tetragonal Li3O4P (space group I-42m, tetragonal) by HSE06 -> theoretical minimum direct band gap 8.59 eV; vs observed: Li3O4P (Pnma): optical gap 8.16 eV (single crystal, 293 K, optical absorption edge at K = 100 cm-1)
Ir4Cu2Ga9 (space group R3) by r2SCAN -> formation energy -0.39 eV atom⁻¹
Hf2NbWC4 (space group Pmmn) by r2SCAN -> modulus of elasticity in shear 188 GPa, Young's modulus 466 GPa
monoclinic AsSb3Te6 (space group P21/m, monoclinic) by r2SCAN+rVV10 -> formation energy -0.06 eV atom⁻¹
trigonal NiO8Tc2 (space group P-3, trigonal), element: O by r2SCAN+U -> energy to create one oxygen vacancy on a crystal facet 3.46 eV
CrSnTe2 (space group R-3m) by r2SCAN+rVV10 -> K_0 55 GPa
hexagonal Pt3Sc3Zr2 (space group P63/mcm, hexagonal), interstitial H by r2SCAN -> E_bind (single H interstitial) 1.10 eV, partial atomic volume of a single added H atom -0.8 Å3, change in total cell magnetisation on addition of one hydrogen atom 0.00 Bohr magnetons
hexagonal Al3ErIr2 (10-11) (space group P6/mmm, hexagonal) by r2SCAN -> surface energy per unit area 1.72 J/m2
rhombohedral CuLi3O22Ta8 (space group R3, rhombohedral) by r2SCANh -> magnetic moment per atom 0.00 μB per atom
orthorhombic IrO6Os2 (space group Pnnm, orthorhombic) by r2SCAN -> formation energy -1.03 eV atom⁻¹
tetragonal Al10Fe4Ni5 (space group I4/m, tetragonal) by PBEsol -> volume 12.0 Å³/atom
rock-salt BaO by r2SCAN -> volume 21.3 Å³/atom
tetragonal Li4OSr (110) (space group P4/nmm, tetragonal) by r2SCAN -> E_vac − E_F 2.76 eV
cubic HfTe2 (space group Fd-3m, cubic) by optB86b-vdW -> magnetic moment per atom 0.00 μB per atom
tetragonal Be2OS (102) (space group I-42d, tetragonal) by r2SCAN -> surface energy per unit area 0.58 J/m2
hexagonal Be3Cu13Ge2 (space group P-6m2, hexagonal) by r2SCAN -> K_0 153 GPa